Simulation summary

r2SCAN+U run on O24 Po1 W7 [P-1] finished: density = 7.42 g/cm³, energy above competing phases = 53 meV/atom
r2SCAN+rVV10 run on As1 Ga2 In2 O10 Tl1(0001) surface [R-3] finished: semilocal electron affinity = 8.76 eV, semilocal ionisation energy = 10.28 eV
hybrid DFT (HSE06) run on Ac1 P1 [P63/mmc] finished: calculated band gap = 0.72 eV
DFT-PBEsol run on Ni4 Sc1 Sn1 [F-43m] finished: volume = 13.2 Å³ per atom [experiment: volume 13.67 Å³/atom (diffraction)]